Simulation summary

According to revPBE, Mn2O3 (space group Pbca) has a volume of 10.9 Å³/atom. Measurements on it find a volume of 10.44 Å³/atom (diffraction). At the r2SCAN level, T′-Nd2CuO4 (space group I4/mmm) shows a ΔH$_{f}$ of -2.83 eV per atom. According to rev-vdW-DF2, Ag (silver) (space group Fm-3m) has a bulk elastic modulus of 104 GPa. Measurements on it find a bulk modulus of 104 GPa (fcc). At the MS2 level, perovskite KNiF3 (space group Pm-3m) (remark: in its own antiferromagnetic order) shows a net spin moment of 0.00 μB per atom. At the LDA level, LiMnPO4 (space group Pnma) shows an optical permittivity ε$_{opt}$ of 3.60. According to RPBE, NiWO4 (space group P2/c) has a total (electronic + ionic) dielectric constant of 21.2. Experimentally, it has a static permittivity of 17.4 (298 K, eps11, at 5-500 kHz). According to BEEF-vdW, eitelite C$_{2}$MgNa$_{2}$O$_{6}$ has a volume of 11.0 Å³/atom. Experiment gives it a volume of 10.54 Å³/atom (diffraction). At the HSE06+D3 level, BaMnF4 (space group Cmc21) shows a unit-cell parameter a of 4.216 Å, a unit cell dimension b of 15.083 Å and a c-axis lattice parameter of 5.938 Å. Measurements on it find a = 4.237, b = 15.17, c = 6.021 Å (296 K, diffraction, on the paper's own axes). At the RPA level, C15 NbCr2 (space group Fd-3m) (on the r2SCAN structure) shows a ΔH$_{f}$ of -0.07 eV per atom. In the lab, it shows a formation enthalpy of -8.701 kJ/mol (drop solution calorimetry). According to vdW-DF-cx, MoBr$_{3}$ (molybdenum tribromide) (space group Pmmn) has a unit-cell parameter a of 5.985 Å, a unit cell dimension b of 11.420 Å and a c-axis lattice parameter of 6.608 Å. In the lab, it shows a = 6.077, b = 11.442, c = 6.605 Å (298 K, diffraction, on the paper's own axes). At the revPBE+D3 level, Cr$_{2}$N (dichromium nitride) (space group P-31m) shows a ΔH$_{f}$ of -0.40 eV per atom. In the lab, Cr2N (P-31m) shows a formation enthalpy of -125.5 kJ/mol (hexagonal, 298 K). At the HSE06 level, intermetallic ZrAu$_{2}$ (space group I4/mmm) shows a unit-cell parameter a of 3.567 Å and a c-axis lattice parameter of 8.800 Å. Measurements on ZrAu2 (I4/mmm) find a = 3.53 Å (MoSi2 type).